First-principles data

compound & space group & case & measured & functional & remark & calculated band-gap energy [eV] \\
\hline
K₂AuAs & Cmcm & +2% biaxial strain in the (001) plane & - & GW (G0W0 from PBEsol) & - & 1.51 \\
Ca₂Cr₂O₅ & Pbam & -2% biaxial strain in the (001) plane & - & r2SCAN & not the ground state; doubtful: the gap is so narrow that the bands may be crossed or inverted & 0.10 \\
ordered Ga₀.₄Al₀.₆Sb & Imm2 & -2.25% biaxial strain in the (100) plane, other dimensions held & - & rSCAN & - & 1.02 \\
CaF₂ & Pnma & - & CaF2 (Fm-3m): band gap 12.0 eV & PBE0@PBE & - & 10.78 \\
Ga₃Al₃NSb₅ & Pmm2 & - & - & r2SCAN & - & 0.00 \\
HfWO₅ & Pm & +2.4% uniaxial strain along [001], other dimensions held & - & PBEsol & - & 0.69 \\
PbSnO₂ & - & 2D form & - & HSE06 & - & 3.29 \\
1T-HfSe2 & P-3m1 & - & band gap 1.1 eV & HSE06 & - & 0.91 \\